We ran r2SCAN meta-GGA on LuLi5S4 in P-42m, #111 and found that its net spin moment is 0.00 μ_B/atom.

We ran GGA-PBE on TlCsF4 in P4/mmm, #123 and found that its mean atomic volume is 22.9 Å3/atom.

We ran r²SCAN+rVV10 on CrSrCl4 in I4/mcm, #140 and found that its calculated smallest direct band-gap energy E_g,dir is 1.99 eV.

We ran r2SCAN meta-GGA on HfSeS in R-3m, #166 and found that its density is 6.27 g/cc and its formation energy ΔE_cp relative to the most competing phases is 5 meV per atom.

We ran r²SCAN+U on Fe2BiGdO6 in Pmc21, #26 and found that its density is 8.08 g/cc and its formation energy ΔE_cp relative to the most competing phases is 16 meV per atom.

When CaCdSi2O4(OH)4 in P1 is calculated with r2SCAN meta-GGA, the mean atomic volume is 9.7 Å3/atom.

When ZnNa2As in Cmcm, #63 is calculated with GGA-PBE, the formation energy is -0.26 eV atom⁻¹.

We ran r2SCAN meta-GGA on Fe2Se3 (diiron triselenide) in C2/m, #12 and found that its calculated VBM–CBM gap is 0.69 eV.

We ran r2SCAN meta-GGA on TiHf2ScN5 in Cm, #8 and found that its strongest IR peak position is 287 1/cm, its IR intensity of the strongest mode is 7179 km/mol per formula unit, its total IR intensity per unit volume is 197.75 km/mol per Å³, its IR intensity ratio I_max/ΣI is 33 % and its highest Γ-point phonon frequency without LO–TO splitting is 752 1/cm.

We ran HSE06 hybrid DFT on Cu2GeTe3 (copper germanium telluride) in Imm2, #44 and found that its calculated VBM–CBM gap is 0.00 eV.

We ran r²SCAN0 on ScBaTlF6 in F-43m, #216 and found that its calculated smallest direct band-gap energy E_g,dir is 8.05 eV, its density is 4.40 g/cc and its formation energy ΔE_cp relative to the most competing phases is 98 meV per atom.

We ran r2SCAN meta-GGA on Mo2CsF7 in P4/nbm, #125 and found that its maximum atomic magnetic moment μ_max is 1.63 μB, its μ_0M is 0.00 T and its energy of the lowest non-ferromagnetic order relative to the ferromagnetic state is -71 meV per magnetic atom.

When TlBi2Cl7 in Cmcm is calculated with GGA-PBE, the mean atomic volume is 38.5 Å3/atom.

When CoNiF6 in R-3, #148 is calculated with r²SCAN+U, the energy of the lowest non-ferromagnetic order relative to the ferromagnetic state is 12.9 meV per magnetic atom.

When Fe9Si3O16 in R3m is calculated with r²SCAN+U (remark: the magnetic order is undecided), the net spin moment is 0.71 μ_B/atom.

We ran rev-vdW-DF2 on Au3PSe in R3m and found that its formation energy is -0.06 eV atom⁻¹.

We ran r2SCAN meta-GGA on ferroelectric sodium nitrite and found that its mean atomic volume is 13.0 Å3/atom. Experimentally, it has a volume of 13.83 Å³/atom (diffraction).

We ran GGA-PBE on LiF3 in I-4m2 (no spin) and found that its calculated smallest direct band-gap energy E_g,dir is 2.32 eV.

When ZrGeF6 in Fm-3m, #225 is calculated with HSE06 hybrid DFT, the net spin moment is 0.00 μ_B/atom.

We ran r2SCAN meta-GGA on RuSr2P in P4/nmm, #129 and found that its mean atomic volume is 32.0 Å3/atom.

We ran HSE06 hybrid DFT on B5PSe2S2 in P3m1, #156 and found that its calculated smallest direct band-gap energy E_g,dir is 3.57 eV.

When AlPt2K in P63/mmc, #194 is calculated with r2SCAN meta-GGA, the net spin moment is 0.00 μ_B/atom.

When PbTl4Se3 in I4/mcm, #140 is calculated with r2SCAN meta-GGA, the density is 8.99 g/cc, the formation energy ΔE_cp relative to the most competing phases is 24 meV per atom and the cohesive energy E_c is 2.82 eV atom⁻¹. When PbTl4Se3 (tetragonal, P4/ncc) is measured, the density is 9.05 g/cm³ (experimental density).

When Hg3K in Pm-3n, #223 is calculated with r2SCAN meta-GGA, the net spin moment is 0.00 μ_B/atom.